First-principles data

PBE+D3(BJ) gives substitutional Fe on the Mo site in TaMoS2Se2 (P-6m2) (at a (0001) biaxial strain of -3% (ordered structure's axes), site fraction 1/4) a ΔE_sub of 2.8 eV. DFT (PBEsol) predicts that a (0001) film of Mg3Sn (about 13 Å thick, with Zn for the outermost Mg) has a workfunction of 4.3 eV. DFT (PBE) predicts that the neutral H interstitial in Au (gold) (Fm-3m) (calculated in a cell of 27 atoms) (remark: doubtful: the k-mesh, or the interpolation on it, may be too coarse) has an average DOS within approximately ±0.4 eV of the Fermi level of 0.274 states/eV per atom. WC gives gamma''-iron mononitride(110) surface (7.5 Å thin film) a theoretical VBM–CBM gap of 0.0 eV. DFT (PBEsol) predicts that SnSi3Ge4 (P-43m) has a ρ of 4.478 g/cm^3, a mean nearest-neighbor separation of 2.441 Å, a lattice constant a of 5.677 Å, a mean Si–neighbor distance (4 nearest neighbors) of 2.423 Å and a mean Sn–neighbor distance (4 nearest neighbors) of 2.572 Å. In the lab, CaF2 (Fm-3m) shows a band gap of 12.0 eV. DFT (PBEsol) gives alpha-calcium difluoride a theoretical widest gap in the density of states around EF of 6.949 eV and a theoretical occupied-unoccupied gap of 6.949 eV. DFT (PBE) predicts that substitutional Sb on the Te site in a sheet of MoTe2 (molybdenum(IV) telluride) (doped with 12.5% antimony) (remark: doubtful) has a workfunction of 4.9 eV. RPBE gives substitutional N on the O site (4-fold site) in InAl3O6 (R3) (doped with 16.7% nitrogen) a net μ_spin per cell of 1 μB and a largest local spin magnetic moment μ_spin of 0.518 μB.